AuCoCaSiGe [Imm2] (superlattice with a 3 + 3 repeat) was studied in DFT (r2SCAN), where its magnetic moment per atom equals 0.30 μ_B/atom.

Within rMS-RPBEl, Pt3Rh3Mg4In2 [P4/mmm] (1 + 1 superlattice) (remark: doubtful: it includes the strain energy of another functional's geometry) is found to have a formation energy from the elements of -0.60 eV per atom.

Experimentally, SiO2 (P3121) has a volume of 12.62 Å³/atom (diffraction). Within hybrid DFT (HSE06), β-cristobalite SiO2 [I-42d] is found to have a volume of 15.5 Å³ per atom.

Zr2Mg [R-3m] was studied in LAK (remark: doubtful: it includes the strain energy of another functional's geometry), where its formation energy from the elements equals 0.04 eV per atom.

Cr2TiTe4 [C2/m] was studied in DFT (r2SCAN), where its unit-cell edge length a equals 14.47 Å, its length of lattice vector b equals 3.960 Å, its cell parameter along the c axis equals 7.068 Å, its theoretical density equals 6.186 g/cm3, its nearest-neighbor distance averaged over all atoms equals 2.759 Å and its ∠(a, c) of the conventional cell equals 118.6 degrees.

Within hybrid DFT (HSE06), SnNi2Co2U [Imm2] (superlattice with a 1 + 1 repeat) is found to have a D(E) averaged from about 0.4 eV below to about 0.4 eV above E_F of 0.784 states/eV per atom.

ScInN2 [Pmn21] (2 + 2 superlattice) was studied in RPA@r2SCAN, where its formation energy from the elements equals -0.86 eV per atom.

ordered NbMo2.5W2.5 [P2/c] (superlattice with a 2 + 2 repeat) was studied in DFT (r2SCAN), where its theoretical density equals 13.63 g/cm3, its nearest-neighbor distance averaged over all atoms equals 2.732 Å, its unit-cell edge length a equals 6.353 Å, its length of lattice vector b equals 6.366 Å, its cell parameter along the c axis equals 10.07 Å and its ∠(a, c) of the conventional cell equals 108.5 degrees.

BaSrMg2P2H2 [P3m1] (2 + 2 superlattice) was studied in DFT (r2SCAN), where its volume equals 20.2 Å³ per atom.

Within SCAN+rVV10, Au2Ti [P6/mmm] is found to have a D(E) averaged from about 0.4 eV below to about 0.4 eV above E_F of 0.606 states/eV per atom.

Ga3BaSi [I4mm] was studied in optB88-vdW, where its theoretical bandgap energy equals 0.00 eV.

Within DFT (LDA), TlAlPSb [Pmm2] (remark: doubtful: it includes the strain energy of another functional's geometry) is found to have a formation energy from the elements of 0.00 eV per atom.

Within PBEsol+DMFT, WNbC2 [Pmm2] (superlattice with a 1 + 1 repeat) is found to have a long-time d-shell moment in the paramagnet (maximum over sites) of 0.057 Bohr magnetons, a largest instantaneous d-shell magnetic moment of 1.655 Bohr magnetons and a quasiparticle mass enhancement of 1.034.

Within MACE-MPA-0 (machine-learned potential), IrGaV6 [F4_132] (superlattice with a 2 + 2 repeat) is found to have an arithmetic mean of the Voigt and Reuss shear moduli of 82.73 GPa, an E_VRH of 209.0 GPa, a Hill-averaged Poisson ratio of 0.263, a polycrystalline longitudinal elastic wave velocity v_l of 5.424 km s⁻¹, a polycrystalline transverse sound velocity of 3.075 km s⁻¹ and a Θ_D (elastic) of 427.9 K.

IrRu2Hf3 [P4/mmm] was studied in PBEsol+DMFT, where its theoretical bandgap energy equals 0.00 eV.

A nanosheet of Sb2S2Te (2L, parallel, top-layer S over bottom-layer Sb) was studied in HSE12s, where its theoretical smallest direct gap equals 1.475 eV.

When AgGaS2 (I-42d) is measured, the formation enthalpy is -302.8 kJ/mol (298 K, EMF). Within DFT (r2SCAN), AgGaS2 [P3m1] is found to have a formation energy from the elements of -0.51 eV per atom.

Within DFT (r2SCAN), BiSbNb2O8 [Cm] (superlattice with a 1 + 1 repeat) is found to have a theoretical density of 6.415 g/cm3, a nearest-neighbor distance averaged over all atoms of 1.994 Å, a unit-cell edge length a of 15.16 Å, a length of lattice vector b of 3.899 Å, a cell parameter along the c axis of 5.647 Å and a ∠(a, c) of the conventional cell of 92.09 degrees.

Within PET-OMAD-S (machine-learned potential), ZrHfSiGeSe8 [I-4] (superlattice with a 1 + 1 repeat) is found to have a K_0 of 83 GPa.

Within DFT (PBEsol), AlNi2Ta [Fm-3m] is found to have a K_0 of 210 GPa.

Within r2SCAN+D3(BJ), a nanosheet of ordered AgBr0.5I0.5 (2L, θ = 180°, I atop Br) (remark: doubtful) is found to have an electron affinity (EA) of 4.69 eV.

Measurements on W (Im-3m) find a volume of 15.85 Å³/atom (diffraction). Within OFR2, body-centered cubic tungsten is found to have a volume of 15.8 Å³ per atom.

Within rev-vdW-DF2, NbSeS [R3m] (superlattice with a 1 + 1 repeat) is found to have a volume of 20.8 Å³ per atom.

Within DFT (PBEsol), Cu3Pd4Mn [P4/mmm] is found to have a D(E) averaged from about 0.4 eV below to about 0.4 eV above E_F of 0.514 states/eV per atom, a near-E_F spin polarization of 12.96 %, a maximum site-projected spin moment of 3.821 Bohr magnetons, a magnetocrystalline anisotropy energy (positive for an easy axis) of -0.026 meV per atom, an E_MCA/V (easy axis positive) of -0.310 MJ/m³ and a local orbital moment on the most magnetic species of 0.016 Bohr magnetons.

Within DFT (r2SCAN), ZrRb2I3Br3 [R3m] (superlattice with a 1 + 1 repeat) (remark: doubtful) is found to have a conduction-band effective mass of 1.44 m₀.

Within MACE-MPA-0 (machine-learned potential), Sr2Sb2O4BrCl [P-1] (superlattice with a 2 + 2 repeat) is found to have a volume of 22.3 Å³ per atom.

Within PET-OMAD-S (machine-learned potential), SrCsSb [P4/nmm] is found to have a K_0 of 16 GPa.

Within DFT (r2SCAN), RhNiAu2O4 [R-3m] (superlattice with a 1 + 1 repeat) is found to have a D(E) averaged from about 0.4 eV below to about 0.4 eV above E_F of 0.327 states/eV per atom and a near-E_F spin polarization of 57.40 %.

Within DFT (r2SCAN), PbCaSr [Pnma] is found to have a theoretical bandgap energy of 0.59 eV.

Ca4SrBaSeTe5 [Cm] (superlattice with a 1 + 1 repeat) was studied in PET-OMAD-S+D3(BJ) (machine-learned potential), where its volume equals 31.1 Å³ per atom.

Within SevenNet-l3i5 (machine-learned potential), Pd3Ni3Co2Fe2 [Pc] (superlattice with a 2 + 2 repeat) is found to have an arithmetic mean of the Voigt and Reuss shear moduli of 65.60 GPa, an E_VRH of 172.1 GPa, a Hill-averaged Poisson ratio of 0.312, a polycrystalline longitudinal elastic wave velocity v_l of 5.005 km s⁻¹, a polycrystalline transverse sound velocity of 2.616 km s⁻¹ and a Θ_D (elastic) of 374.9 K.

Within HSE06+D3, ordered GaTe0.5S0.5 [P6_3mc] is found to have a theoretical bandgap energy of 1.45 eV.